Simulation summary

According to DFT-PBEsol, CaSrTi2O6 in P4mm (remark: without LO-TO splitting) has a highest Γ-point phonon frequency of 810 cm^-1.
According to DFT-PBEsol, K2CdZnSb2 in P-6m2 (remark: without LO-TO splitting) has a highest Γ-point phonon frequency of 174 cm^-1.
According to DFT-PBE, W2MoO9 in Cmmm (remark: without LO-TO splitting) has a highest Γ-point phonon frequency of 973 cm^-1.
At the EAM (force field) level, TaW in Cmmm (+2.4% biaxial strain in the (001) plane) (remark: without LO-TO splitting) shows a highest Γ-point phonon frequency of 199 cm^-1.
According to DFT (LDA), a 2D sheet of ReSeTe (remark: without LO-TO splitting) has a highest Γ-point phonon frequency of 259 cm^-1.
At the SevenNet-0 (machine-learned potential) level, TiNbCoAl3 in Amm2 (remark: doubtful: it relaxed to a cell whose proportions differ from the given one's by over 8%; without LO-TO splitting) shows a highest Γ-point phonon frequency of 368 cm^-1.
According to DFT (LDA), wurtzite SiGe in P63mc (+2.4% uniaxial strain along [11-20], other dimensions held) (remark: without LO-TO splitting) has a highest Γ-point phonon frequency of 407 cm^-1. Experiment gives Si0.5Ge0.5 (diamond-type random alloy, Fd-3m) a highest zone-centre phonon of 490 cm⁻¹ (film, 300 K, Raman scattering).
According to PBE+D3(BJ), WSSe in R3m (+0.75% (0001) biaxial strain) (remark: without LO-TO splitting) has a highest Γ-point phonon frequency of 414 cm^-1. In the lab, WSSe (Janus 2H-type monolayer, P3m1) shows a highest zone-centre phonon of 423 cm⁻¹ (monolayer, 10 K, Raman).
At the PET-OMat-S (machine-learned potential) level, rock-salt SiC in Fm-3m (+3% biaxial strain in the (001) plane) (remark: without LO-TO splitting) shows a highest Γ-point phonon frequency of 542 cm^-1. Measurements on unstrained SiC (3-layer polytype, F-43m) find a highest zone-centre phonon of 795 cm⁻¹ (Raman).
At the GFN1-xTB (tight binding) level, PtS2 in P-3m1 (remark: without LO-TO splitting) shows a highest Γ-point phonon frequency of 255 cm^-1. As measured, PtS2 (P-3m1) has a highest zone-centre phonon of 343 cm⁻¹ (film, Raman).
At the MACE-MPA-0 (machine-learned potential) level, Pb2Rh2O5 in P4/mmm (remark: without LO-TO splitting) shows a highest Γ-point phonon frequency of 601 cm^-1.
According to SevenNet-0 (machine-learned potential), a sheet of C (-1.2% biaxial strain in its plane) (remark: without LO-TO splitting) has a highest Γ-point phonon frequency of 1444 cm^-1.
According to rigid-ion Morse (force field), Cu2O in Pn-3m (+1.5% (001) biaxial strain) (remark: without LO-TO splitting) has a highest Γ-point phonon frequency of 720 cm^-1. Experimentally, unstrained Cu2O (cuprite, Pn-3m) has a highest zone-centre phonon of 605 cm⁻¹ (single crystal, infrared reflectance with Kramers-Kronig transformation).
According to rSCAN, B2 PdAl in Pm-3m (at 10 GPa) (remark: without LO-TO splitting) has a highest Γ-point phonon frequency of 262 cm^-1.
At the PET-OMat-S (machine-learned potential) level, ordered AlSe0.25S0.75 in Pm (remark: without LO-TO splitting) shows a highest Γ-point phonon frequency of 464 cm^-1.
According to DFT-PBEsol, ordered In0.5Al0.5Sb in P-4m2 (+1.6% axial strain in the [001] direction) (remark: without LO-TO splitting) has a highest Γ-point phonon frequency of 309 cm^-1.